| formula | space group | functional | B0 [GPa] | experiment |
|---|---|---|---|---|
| hexagonal Nb2Mn3Ni | P6_3/mmc | DFT-r2SCAN | 134 | - |
| Cu3Au-type Zr3In | - | DFT-r2SCAN | 100 | - |
| monoclinic InAsTe3 | P2_1/m | r2SCAN+rVV10 | 32 | - |
| orthorhombic Mg6RhAg5 | Immm | DFT-r2SCAN | 77 | - |
| CuIn5S8 | P-42m | DFT-r2SCAN | 36 | - |
| rock salt lanthanum monoselenide | Fm-3m | DFT-r2SCAN | 73 | bulk modulus 74 GPa |
| perovskite CaMoO3 | - | r2SCAN+U+rVV10 | 182 | - |
| cubic Nb3Mo | Fm-3m | DFT-r2SCAN | 198 | Nb0.75Mo0.25 (alloy, Im-3m): bulk modulus 188.8 GPa (298 K, ultrasonic pulse superposition) |
| triclinic BaP8 | P-1 | DFT-r2SCAN | 41 | - |
| trigonal CrMnSb2 | P-3m1 | DFT-r2SCAN | 67 | - |
| tetragonal In3AlSb4 | I-42m | r2SCAN+rVV10 | 49 | - |
| ordered inverse spinel manganese orthotitanate | - | r2SCAN+U | 156 | - |